First-principles data

HSE06+D3 gives HgI2Br (P1) a cell volume per atom of 41.7 Å3/atom.
HSE06 predicts that RbLiHgTe (F-43m) has a cell volume per atom of 32.7 Å3/atom.
HSE06 predicts that Sn3InO (Pm-3m) has a cell volume per atom of 22.9 Å3/atom.
PET-MAD-S 1.6 (machine-learned potential) gives W2MoPd (P4/mmm) a cell volume per atom of 15.6 Å3/atom.
EAM (force field) gives TaTi2Mo5 (I4/mmm) a cell volume per atom of 16.2 Å3/atom.
vdW-DF-cx gives tantalum pentoxide (Cmmm) (ε_biax = +3.6% in the (100) plane) a cell volume per atom of 14.5 Å3/atom. In the lab, unstrained Ta2O5 (Pmmm) shows a volume of 12.73 Å³/atom (diffraction).
vdW-DF3-opt2 gives Y4O (Pm-3m) a cell volume per atom of 23.6 Å3/atom.
r²SCAN gives KNa2VSe4 (I-42m) a cell volume per atom of 29.4 Å3/atom.
r²SCAN predicts that Li7TaO6 (R3) (ε_biax = +1.2% in the (0001) plane) has a cell volume per atom of 9.3 Å3/atom.
SevenNet-l3i5+D3(BJ) (machine-learned potential) predicts that Sr2HfTe4 (Pbam) has a cell volume per atom of 33.7 Å3/atom.
vdW-DF2 gives Ga3AlP2Sb2 (R3m) (+2.4% uniaxial strain along [11-20]) a cell volume per atom of 27.8 Å3/atom.
r²SCAN gives antiperovskite Cr3PtN (remark: not the ground state; doubtful) a cell volume per atom of 11.0 Å3/atom.
r²SCAN predicts that arsenopyrite-type FeAsTe has a cell volume per atom of 17.9 Å3/atom.
r²SCAN gives ordered Mg0.75Zn0.25O (Cmmm) (ε_biax = +2% in the (001) plane) a cell volume per atom of 9.7 Å3/atom.
PET-OMat-S (machine-learned potential) gives Y2PdCdAl4 (Amm2) a cell volume per atom of 20.0 Å3/atom.
r2SCAN+D3(BJ) gives Hf2SnS3Se3 (P3m1) (ε_biax = +1.5% in the (0001) plane) a cell volume per atom of 24.5 Å3/atom.
HISS+SOC gives BaRhSi3 (I4mm) a cell volume per atom of 18.9 Å3/atom.
PET-OMat-S (machine-learned potential) predicts that TaPt (R-3m) has a cell volume per atom of 16.7 Å3/atom.
PBEsol gives Rb2AuAgTe2 (C2/m) a cell volume per atom of 39.8 Å3/atom.
r²SCAN predicts that SnSiGe2 (P-4m2) (at 2 GPa) has a cell volume per atom of 24.1 Å3/atom.
PET-OMat-S (machine-learned potential) predicts that cubic lanthanum dihydride (ε_biax = +2% in the (110) plane) has a cell volume per atom of 15.5 Å3/atom. As measured, unstrained LaH2 (Fm-3m) has a volume of 15.00 Å³/atom (diffraction).
PET-MAD-S 1.6+D3(BJ) (machine-learned potential) predicts that NaRa2O6Br (Fm-3m) (ε_biax = -1% in the (001) plane) has a cell volume per atom of 13.8 Å3/atom.
r²SCAN gives IrSnTe4 (C2/m) a cell volume per atom of 28.6 Å3/atom.
optB88-vdW predicts that Zr3InB (Pm-3m) has a cell volume per atom of 20.4 Å3/atom.